formula  space group  system  functional  result  experimental value
TiMoCo2Si2  Pmc21  at 16 GPa  DFT (PBEsol)  cell length a 3.521 Å; b-axis length 6.751 Å; cell parameter along the c axis 5.912 Å; calculated density 7.510 g/cm3; average nearest-neighbour interatomic distance 2.305 Å; shortest center-to-vertex distance in the Mo coordination polyhedron 2.486 Å  -
ZrTaC2  Pmm2  -  DFT (PBE)  formation energy -0.19 eV atom⁻¹  -
TaMoS₂Se₂  #187  -  PBE+D3(BJ)  DOS near EF (about ±0.2 eV) 0.451 states/eV per atom  -
soda niter (NaNO₃)  -  at a pressure of 8 GPa  r2SCAN meta-GGA  average volume per atom 10.3 Å^3/atom  NaNO3 (R-3c) at ambient pressure: volume = 12.69 Å³/atom (diffraction)